Calculated properties

At the PBE0@PBE level, the tungsten molybdenum sulfide WMoS4 (P-6m2) (biaxially strained by +3% in the (0001) plane) shows a calculated min. direct gap of 2.395 eV. Experimentally, unstrained Mo0.5W0.5S2 (alloy, 2H, P63/mmc) has a smallest direct gap of 1.94 eV (80 K, reflectance spectroscopy).

At the HSE06@PBE level, the indium telluride InTe (C2/m) (biaxially strained by -3% in the (001) plane) (remark: doubtful: the step to a band edge, which was taken from another method's bands, may not hold here) shows a calculated min. direct gap of 0.753 eV. As measured, unstrained InTe (I4/mcm) has a band gap of 0.22 eV (polycrystal, optical absorption).

According to HSE06@PBE, GaAlAsSb (R3m) ((0001) in-plane biaxial strain of +2%, no out-of-plane cell relaxation) has a calculated min. direct gap of 0.631 eV.

According to GGA-PBEsol, the cadmium mercury chloride Cd2HgCl6 (Immm) has a calculated min. direct gap of 1.736 eV.

According to HSE, the magnesium yttrium oxide MgY2O4 (I4/mmm) (using the MgLa2O4 cell parameters) has a calculated min. direct gap of 4.471 eV.

According to GGA-PBE, the tantalum niobium oxide Ta3NbO10 (Pmm2) has a calculated min. direct gap of 2.473 eV.

At the rSCAN level, InGaS2 (Pmn21) shows a calculated min. direct gap of 2.143 eV.

According to HSE06@PBE, CaIn2ZrO6 (R32) (on the lattice of PbIn2ZrO6) has a calculated min. direct gap of 4.059 eV.

At the TPSS level, the indium aluminum oxide InAl3O6 (R3) (biaxially strained by +1.5% in the (10-10) plane) shows a calculated min. direct gap of 3.514 eV.

According to GGA-PBEsol, the lead aluminum tantalum oxide Pb2AlTaO6 (P4/mmm) ([001], [110] shear strain component = +4.5%) has a calculated min. direct gap of 1.389 eV.

According to LDA, α-Hg2MoO4 has a calculated min. direct gap of 1.602 eV.

According to GGA-PBE, Cu4NF (P-43m) (remark: doubtful: the gap is so narrow that the bands may be crossed or inverted) has a calculated min. direct gap of 0.061 eV.